First-principles data

Compound; Space group; Case; Method; Result; measured
sodium lead manganese chloride Na₂PbMnCl₆; R3; Au at the Mn position (Au(Mn)), substitution level 1/4; r2SCAN; "unit-cell parameter a 6.921 angstrom; mean distance between the dopant and its 6 nearest neighbours 2.615 angstrom; per-atom volume change ΔV/V0 0.639 %"; -
EuIrSn₂ intermetallic; Cmcm; -; PBEsol; "unit-cell parameter a 4.351 angstrom; cell length b 10.97 angstrom; lattice constant c 7.476 angstrom; density 10.83 g/cm3; mean distance to the closest neighbouring atom 2.810 angstrom; shortest interatomic distance d_min 2.727 angstrom"; a = 4.348, b = 11.24, c = 7.512 Å (X-ray diffraction, on the paper's own axes)
β-yttrium disilicate; -; Bi at the Y position (Bi(Y)), substitution level 1/6; HSE06; "unit-cell parameter a 6.901 angstrom; cell length b 9.043 angstrom; lattice constant c 4.731 angstrom; mean distance between the dopant and its 6 nearest neighbours 2.364 angstrom; per-atom volume change ΔV/V0 1.040 %"; -
Hf₂Sn₂S₅Se₃; Pm; Cl at the S position (Cl(S)) (site 2 of 5), substitution level 1/10; r2SCAN+D3(BJ); "unit-cell parameter a 6.377 angstrom; cell length b 3.695 angstrom; lattice constant c 12.20 angstrom; mean distance between the dopant and its 3 nearest neighbours 2.669 angstrom; per-atom volume change ΔV/V0 -0.603 %"; -